DFT results

HfZrSi₂C₄ [P3m1, #156], biaxial ε∥ = +4.5%, (0001) plane
functional: GGA-PBEsol
cell volume per atom: 13.8 Å^3/atom

YCuO₃ [R-3c, #167], biaxial ε∥ = +1.6%, (0001) plane
functional: GGA-PBEsol
DOS within ~0.2 eV of EF: 0.262 states/eV per atom
strain energy: 5.183 meV atom⁻¹
mean biaxial stress (tension positive): 5.295 GPa

USSe [Pnma, #62], +1.5% [100] uniaxial strain
functional: PBEsol+SOC
DOS within ~0.4 eV of EF: 1.675 states/eV per atom
largest single-site spin moment (m_max): 1.567 μB
maximum absolute local orbital moment: 2.375 μB

Lu₃S₄ [I-43d, #220]
functional: GGA-PBEsol
cell volume per atom: 18.5 Å^3/atom

PuZn₂ [Fd-3m, #227]
functional: HSE
calculated energy band gap: 0.00 eV

Y₅Mo₂O₁₂ [C2/m, #12], +1.5% [100] uniaxial strain
functional: r²SCAN
lattice constant a: 12.45 Å
lattice constant b: 5.697 Å
c lattice constant: 7.491 Å
ρ: 5.458 g cm⁻³
mean NN distance: 2.111 Å
d_min(Mo–first shell): 1.925 Å
lab value: Y5Mo2O12 (C2/m): a = 12.238, b = 5.718, c = 7.484 Å (single crystal, single-crystal X-ray diffraction, on the paper's own axes)

Cs2Cu2ZrTe4 [P1]
functional: PET-OMAD-S (machine-learned potential)
S-wave velocity of the polycrystalline material: 1.200 km s⁻¹
Debye characteristic temperature from elastic data: 123.6 K

Ni2Si [Fm-3m]
functional: PET-OMat-S (machine-learned potential)
enthalpy of formation: -0.40 eV atom⁻¹
lab value: Ni2Si (Pnma): formation enthalpy = -141 kJ/mol (thermochemical value of Oelsen and Samson-Himmelstjerna)

NiAuSn2 [P21/m]
functional: r²SCAN
DOS within ~0.2 eV of EF: 0.321 states/eV per atom

Cu₂InBSe₄ [Ama2, #40]
functional: r2SCAN0
remark: doubtful: it includes the strain energy of another functional's geometry
energy relative to the ordered I-4 structure: 41.45 meV atom⁻¹

Ga₆NP₅ [P3m1, #156], biaxial ε∥ = +0.5%, (0001) plane
functional: r²SCAN
lattice constant a: 3.779 Å
c lattice constant: 18.34 Å
ρ: 4.301 g cm⁻³
mean NN distance: 2.261 Å
d_min(Ga–first shell): 1.959 Å
d_max from Ga to its first coordination shell: 2.354 Å

CrMn₃Te₈ [R-3m, #166]
functional: N12-SX
calculated energy band gap: 0.00 eV